DFT results

α-Cu$_{3}$V$_{2}$O$_{8}$ (P$\bar{1}$, no. 2), Te$_{\mathrm{V}}$ defect, sublattice concentration 1/4
functional: r²SCAN+rVV10
computed max. energy gap near E$_{F}$: 0.520 eV
computed electronic gap between occupied and empty levels: 0.038 eV
experiment: undoped Cu3V2O8 (P-1): band gap 2.18 eV (powder, diffuse reflectance)